{"compound": "RhZn2In", "space_group": "I-4m2", "method": "r²SCAN", "mean atomic volume [Å^3/atom]": 15.3}
{"compound": "CsO", "space_group": "Cmce", "method": "r²SCAN", "mean atomic volume [Å^3/atom]": 26.3, "experiment": "CsO (Immm): volume 26.11 Å³/atom (diffraction)"}
{"compound": "CaNb2O6", "space_group": "C2/m", "method": "r²SCAN", "mean atomic volume [Å^3/atom]": 13.8, "experiment": "CaNb2O6 (Pbcn): volume 12.41 Å³/atom (diffraction)"}
{"compound": "CaLa2InN", "space_group": "P4/mmm", "method": "HISS", "mean atomic volume [Å^3/atom]": 26.1}
{"compound": "CuScSe₂", "space_group": "C2/m", "method": "PET-OMat-S+D3(BJ) (machine-learned potential)", "mean atomic volume [Å^3/atom]": 19.8}
{"compound": "PbRb₂Cl₆", "space_group": "P-3m1", "method": "optB86b-vdW", "mean atomic volume [Å^3/atom]": 29.0, "experiment": "PbRb2Cl6 (Fm-3m): volume 29.63 Å³/atom (diffraction)"}
{"compound": "Ga₂ZnSiAs₄", "space_group": "I-42m", "method": "r²SCAN", "mean atomic volume [Å^3/atom]": 22.1}
{"compound": "SnSTe", "space_group": "I2₁2₁2₁", "system": "under uniaxial strain of -1% in the [100] direction", "method": "GGA-PBEsol", "mean atomic volume [Å^3/atom]": 32.7}
{"compound": "CaNi2Si", "space_group": "P63/mmc", "method": "AM05", "mean atomic volume [Å^3/atom]": 16.4, "experiment": "volume 17.16 Å³/atom (diffraction)"}
{"compound": "Ag₄PdY", "space_group": "F-43m", "method": "r²SCAN", "mean atomic volume [Å^3/atom]": 18.8}
{"compound": "Al₃Rh₂Ru", "space_group": "P4/mmm", "method": "LDA", "mean atomic volume [Å^3/atom]": 12.9}
{"compound": "EuGe2-type CaSi₂", "method": "PET-OMAD-S (machine-learned potential)", "mean atomic volume [Å^3/atom]": 20.7, "experiment": "volume 22.25 Å³/atom (diffraction)"}
{"compound": "Mo₃AsP₂", "space_group": "P-6m2", "method": "LDA", "mean atomic volume [Å^3/atom]": 14.4}
{"compound": "HgCd₃SeTe₃", "space_group": "Pmm2", "method": "r²SCAN", "mean atomic volume [Å^3/atom]": 33.6}
{"compound": "HfZrMoRh", "space_group": "P4mm", "system": "at 6 GPa", "method": "r²SCAN", "mean atomic volume [Å^3/atom]": 17.3}
{"compound": "WNbTe₄", "space_group": "P2/m", "method": "r2SCAN+rVV10", "mean atomic volume [Å^3/atom]": 26.6}
{"compound": "CuGaZn", "space_group": "P4/nmm", "method": "optB86b-vdW", "mean atomic volume [Å^3/atom]": 15.9}
{"compound": "Rb2YScSeS3", "space_group": "Pm", "method": "r²SCAN", "mean atomic volume [Å^3/atom]": 26.7}
{"compound": "AuAgCs₃I", "space_group": "I4/mmm", "method": "r²SCAN", "mean atomic volume [Å^3/atom]": 44.1}
{"compound": "RbTlSe", "space_group": "F-43m", "method": "BEEF-vdW", "mean atomic volume [Å^3/atom]": 42.4}
{"compound": "Ga₂CuPd", "space_group": "P4/mmm", "method": "HSE06", "mean atomic volume [Å^3/atom]": 14.2}
{"compound": "Ca2BiSbO6", "space_group": "R-3", "method": "mBEEF", "mean atomic volume [Å^3/atom]": 14.3}
{"compound": "Sr6SeSTe4", "space_group": "C2/m", "method": "MACE-MPA-0 (machine-learned potential)", "mean atomic volume [Å^3/atom]": 35.0}
{"compound": "CdLi₂GeSe₄", "space_group": "I-42m", "method": "optB88-vdW", "mean atomic volume [Å^3/atom]": 22.6}